formula	space group	case	theory	remark	result	measured
wurtzite InN	-	(101̄0) surface plane, thickness t = 6.1 Å	PBEsol	-	electron affinity 4.6 eV	InN (P63mc): electron affinity 5.7 eV
Li₂ZrN₂ (lithium zirconium nitride)	#164	neutral vacancy on the Zr sublattice, 45 atoms per supercell	PBE	-	mean outward shift of the defect site's first shell of neighbours 0.167 Å; largest shift of a host atom 0.278 Å	-
YLuSe₂F₂	#166	neutral vacancy on the Lu sublattice, supercell size: 24 atoms, reference: pure elements	optB88-vdW	doubtful: it includes the strain energy of another functional's geometry	defect formation energy 8.0 eV	-
HfTiO4	P2/c	(001) surface, 7.6 Å film	r2SCAN+D3(BJ)-ATM	-	ionization energy 6.8 eV	-
Nb₄Si₃C	#221	-	PBEsol	doubtful: it includes the strain energy of another functional's geometry	energy of formation -0.1 eV/atom	-
LuTaO4	P2/c	(001) surface, 10.5 Å film	PBE	-	mean distance to the nearest neighbour 1.952 Å; distance between the film's outermost nuclei 9.646 Å; shortest distance between two atoms 1.838 Å	-
Na₂HgO₂ (sodium mercury oxide)	#139	(110) surface plane, thickness t = 7.4 Å	PBE0@PBE	-	ionization energy 6.5 eV	-
LaNi₂SiGe	#107	(110) surface plane, thickness t = 4.1 Å	LDA	doubtful: it includes the strain energy of another functional's geometry	surface energy 1.6 J/m2	-
InGaY₂N₄ (indium gallium yttrium nitride)	#111	neutral H interstitial, 32 atoms per supercell	PBEsol	-	computed widest gap near the Fermi level 0.461 eV; computed gap between filled and empty levels 0.000 eV	-
AgCuS (silver copper sulfide)	#63	(010) surface plane, thickness t = 13.4 Å	PBEsol	-	surface energy 0.4 J/m2	-
BiSbN₂F₂	#15	-	PBE+D3(BJ)	-	lattice constant a 7.164 Å; lattice constant b 11.76 Å; lattice constant c 5.493 Å	-
NaSbTe₂	#166	(112̄0) surface plane, thickness t = 10.9 Å	LDA	-	ionization energy 4.8 eV	-
HfV3	Cmmm	(100) surface, 9.2 Å film	PBEsol	-	density of states within about 0.2 eV of the Fermi level 1.262 states/eV per atom	-
orthorhombic SnSe	#62	-	PET-MAD-S 1.6 (machine-learned potential)	doubtful: it includes the strain energy of another functional's geometry	energy of formation -0.4 eV/atom	formation enthalpy -94.1 kJ/mol (298 K)
BaTiO₃ (barium titanium oxide)	#25	C dopant on an O site (site 1 of 3), biaxial ε∥ = +1.5% on (100), 5.56% C	PBEsol	-	net spin moment of the cell 2 μB; largest spin moment on one atom 0.686 μB	-
NbMoAl10	R-3	neutral Mo-on-Al antisite (next to 9 Al and 3 Nb), 48-atom cell	PBE	-	mean outward shift of the defect site's first shell of neighbours -0.019 Å; largest shift of a host atom 0.060 Å	-
MoPt2	Immm	-	PBEsol	-	volume 15 Å³/atom	volume 15.06 Å³/atom (diffraction)
Cs₂MnHgF₆ (cesium manganese mercury fluoride)	#225	-	PET-OMat-S (machine-learned potential)	-	volume 22 Å³/atom	-
Ta₄NbWCN₅	#6	-	WC	-	density of states within about 0.4 eV of the Fermi level 0.148 states/eV per atom	-
Ga4GeS8	C2/m	As substituting for S (next to 2 Ga and 1 Ge), 1 in 24	r2SCAN	-	net spin moment of the cell 1 μB; largest spin moment on one atom 0.328 μB	-
MoSSe	#186	isolated sheet, 5L	PBE+D3(BJ)	-	cleavage energy 0.7 J/m2	-
Sn₂Ge₂TeSe₃	-	isolated sheet	r2SCAN+rVV10	doubtful	ionization energy 5.0 eV	-
Mg₅ZnO₆ (magnesium zinc oxide)	#65	Na dopant on a Mg site (site 3 of 3), substitution level 1/20	PBEsol	-	lattice constant a 4.224 Å; lattice constant b 12.74 Å; lattice constant c 4.213 Å; mean distance from the doped site to its 6 nearest neighbours 2.225 Å; change in volume per atom 0.466 %	-
TaNbC2	R-3m	-	PET-MAD-S 1.6 (machine-learned potential)	-	volume 11 Å³/atom	-
intermetallic NiPd	#166	(112̄0) surface plane, thickness t = 7.9 Å	MEAM (force field)	-	surface energy 1.6 J/m2	-
CdHgS₂ (cadmium mercury sulfide)	#8	Mn dopant on a Cd site, biaxial ε∥ = +0.8% on (101̄0), 12.5% Mn	PBE	-	net spin moment of the cell 4.999 μB; largest spin moment on one atom 4.649 μB	-
CsScBrCl2	P4/mmm	-	PBEsol	-	density of states within about 0.4 eV of the Fermi level 0.511 states/eV per atom; shear modulus (Hill average) 19.91 GPa; Young's modulus (Hill average) 50.61 GPa; highest zone-centre vibration of the computed cell 296.5 cm⁻¹	-
Zr₃TiN₄ (zirconium titanium nitride)	#123	neutral vacancy on the Zr sublattice (site 1 of 2), +0.75% biaxial (001) strain, 32-atom supercell, elemental reference states	PET-MAD-S 1.6 (machine-learned potential)	-	defect formation energy 2.8 eV	-
BiAsSeTe₂	#160	isolated sheet, 3L	LDA	doubtful	ionization energy 5.2 eV	-
intermetallic TaFePtNi	#99	Pd dopant on a Pt site, x_Pd = 12.5%	PBE	-	density of states within about 0.4 eV of the Fermi level 0.949 states/eV per atom; spin polarisation near the Fermi level -38.32 %; net spin moment of the cell 27.23 μB; largest spin moment on one atom 2.914 μB	-
cubic CdS	#216	-	PBE	-	hole mass (harmonic mean over directions) 0.288 m_e; shear modulus (Hill average) 17.40 GPa; Young's modulus (Hill average) 47.12 GPa; elastic constant C11 66.81 GPa; elastic constant C12 47.46 GPa; elastic constant C44 25.75 GPa	CdS (P63mc): shear modulus 15 GPa, Young's modulus 45 GPa; CdS (wurtzite, zincblende): hole mass 0.8 m_e (300 K)
PdNi₇Ge₄Si₄	#6	Pb dopant on a Ge site (next to 6 Ni and 2 Si), x_Pb = 25%	AM05	-	density of states within about 0.4 eV of the Fermi level 0.338 states/eV per atom	-